Computed values

compound, space group, case, functional, remark, result, observed
tetragonal BiUTe, #129, "(100) surface plane, 4.3 Å film", r2SCAN, doubtful: it includes the strain energy of another functional's geometry, surface energy 0.4 J/m², -
TeO3, R-3c, -, HSE06, -, computed widest gap near the Fermi level 2.869 eV; computed gap between filled and empty levels 2.869 eV, "band gap 3.25 eV (VF3-type rhombohedral (phase I, beta-TeO3), powder)"
AlTi2C MAX phase, #194, "substitutional Si on the C site, 1 in 8", PBEsol+DMFT, -, largest lasting moment of a d shell in the paramagnet 0.077 μB; largest instantaneous moment of a d shell 1.582 μB, -
pyrite-type palladium pernitride, -, "(110) surface plane, 6.9 Å film", LDA, doubtful: a label or description may not fit the structure that was computed, work function 5.1 eV, -
monoclinic InCuY4, #11, "(010) surface plane, 10.4 Å film", r²SCAN+SOC, -, work function 2.6 eV, -
triclinic Te5S, #1, -, PET-OMAD-S+D3(BJ) (machine-learned potential), -, bulk modulus 43 GPa, -
monoclinic Fe4Bi2SO8, #6, close pair, r²SCAN+rVV10, not the ground state; doubtful: it includes the strain energy of another functional's geometry, interaction energy of the pair (negative for attraction) 1.242 eV, -
monoclinic Al7Cu2Sc3, #12, "substitutional Sn on the Al site (6-fold site), 1 in 21", HSE06, -, density of states within about 0.4 eV of the Fermi level 0.302 states/eV per atom, -
monoclinic K4Si2As3P, #8, -, r2SCAN, -, formation energy -0.6 eV per atom, -
chalcopyrite copper gallium selenide, #122, "substitutional vanadium on the Cu site, 1 in 10", r2SCAN, -, computed widest gap near the Fermi level 0.379 eV; computed gap between filled and empty levels 0.000 eV, "undoped CuGaSe2 (chalcopyrite, I-42d): band gap 1.7 eV (298 K)"
monoclinic V2CaO5, #11, "substitutional Lu on the Ca site, 1 in 4", r2SCAN, -, substitution energy -0.4 eV, -
tetragonal ZrYGe, #139, -, MACE-MPA-0 (machine-learned potential), -, bulk modulus 72 GPa, -
Ba3ScIr2O9, P-3m1, "K substituting for Ba (site 1 of 2), 1 in 6", HSE06, -, net spin moment of the cell 7 μB; largest spin moment on one atom 1.048 μB, -
monoclinic Nb2PdS6, #12, "substitutional P on the S site (site 1 of 3), 1 in 18", HSE06+D3(BJ), -, density of states within about 0.4 eV of the Fermi level 0.093 states/eV per atom, -
monoclinic CaSb2F12, #5, "free-standing 2D crystal, 2 layers", r²SCAN+D3(BJ), -, ionization energy 11.2 eV, -
orthorhombic BiCa2SbO7, #74, -, PBEsol+D3(BJ), -, computed band gap 0.8 eV, -